In₂PSb in P3m1, trigonal, +1% uniaxial strain parallel to [0001]
functional: PBE
remark: without LO-TO splitting
highest zone-center phonon: 273 cm⁻¹

titanium(III) nitride
functional: PBE
elastic constant C44: 162.3 GPa
Poisson's ratio (Hill average): 0.229
longitudinal speed of sound in a polycrystal: 9.862 km/s
transverse speed of sound in a polycrystal: 5.850 km/s
elastic Debye temperature: 907.3 K
experiment: C44 170 GPa (cubic), Poisson's ratio 0.25, longitudinal speed of sound 9.4 km/s (Brillouin scattering), transverse speed of sound 5.72 km/s (Brillouin scattering), Debye temperature 650 K

LiGd₃GeS₇ in P6₃, hexagonal
functional: PBE+U
computed gap between filled and empty bands at the mesh's k-points, which can be wider than the band gap (0 if under 0.1 eV): 2.21 eV

CsLiH4SO5 in Cm
functional: MACE-MPA-0 (machine-learned potential)
volume: 13.7 Å³ per atom
experiment: volume 12.84 Å³/atom (diffraction)